EuAu2In4 (Pnma): calculated and measured properties

Volume
- lab: 23.12 Å³/atom (293 K, diffraction)
- calculated, r2SCAN meta-GGA: 23.35 Å³/atom